Computed values

Compound  Symmetry  Case  Method  Result  measured
Pd-covered Pt(111) held at 150 °C  -  -  RPBE harmonic vibrations  atop M–CO stretch frequency 444 1/cm  -
BaPd2Ag  R-3m  -  r²SCAN  volume per atom 21.3 Å^3/atom  -
WSe2, doped with 10^20.6 cm⁻³ Nb, grown at 1100 °C with anion share 0.7  -  -  HSE06 defect energies with mass action  log₁₀ of the hole density in cm⁻³ 20.60; dopant supersaturation -0.291 eV  -
Li2ZnCl4  I-42m  start: r²SCAN  G₀W₀@r2SCAN  smallest vertical quasi-particle gap at the G₀W₀ level with an r²SCAN reference 8.21 eV; minimum direct gap minus fundamental gap from G0W0 on top of r2SCAN 0.00 eV  -
Au3La2BaGe3  P-6m2  spin-restricted  GGA-PBE  volume per atom 25.7 Å^3/atom  -
thorite (thorium silicate)  -  -  r²SCAN  volume per atom 13.5 Å^3/atom  volume = 13.39 Å³/atom (diffraction)
Ag on Pd(100), at 380 K and 100 ML/s  -  -  PBE barriers and bonds in kinetic Monte Carlo  log₁₀ of the nucleation density in islands/cm² 12.86; exposed seed area fraction after 1 ML of deposition 11.9 %  -
ScY2O3Br3  C2/m  -  DD-r2SCANH with spin-orbit coupling  bandgap difference (lowest direct − fundamental, DD-r2SCANH) 0.02 eV  -